Calculated properties

With LDA, we obtain for a two-dimensional structure of 1T-titanium(IV) selenide (No. 164) (2 layers) a density of states N(E) averaged over approximately E_F ± 0.2 eV of 0.303 states/eV per atom.

Calculations on orthorhombic NiPtGeSi (100) (No. 31) (8.7 Å film) with PBE yield a work function of 4.78 eV.

Calculations on the point defect V_O× in tetragonal CuBiSeO (No. 129) (32-atom cell, from the pure elements) with PBE+D4 (remark: doubtful: it includes the strain energy of another functional's geometry) yield a ΔE_f of 3.38 eV.

Calculations on a two-dimensional structure of monoclinic HfSSe (No. 10) (1 layer) with HSE06@PBE yield a computed E_g of 1.52 eV.

Calculations on rhombohedral CdK2Se2O6 (No. 166) with PBEsol yield a computed widest band gap in the vicinity of the Fermi level of 3.791 eV and a computed E_LUMO − E_HOMO of 3.791 eV. When it is measured, the band gap is 4.77 eV (powder, UV-vis diffuse reflectance).

With HSE06+D3(BJ), we obtain for trigonal magnesium germanium nitride (No. 156) a computed E_g of 1.36 eV. Experiment gives MgGeN2 (Pna21) a band gap of 4.28 eV (film, optical transmittance).

With PBE, we obtain for the point defect Ge_Ni in orthorhombic NiPdPtFe (No. 47) (25% Ge) a lattice constant a of 3.622 Å, a unit-cell edge length b of 3.905 Å, a c lattice constant of 3.933 Å, an average bond length at the dopant site (12 nearest neighbors) of 2.734 Å and a ΔV_atom/V_atom of 1.835 %.

With revPBE, we obtain for N substituting for C in HfZrC2 (R-3m) (1 in 14) a density of states N(E) averaged over approximately E_F ± 0.4 eV of 0.150 states/eV per atom.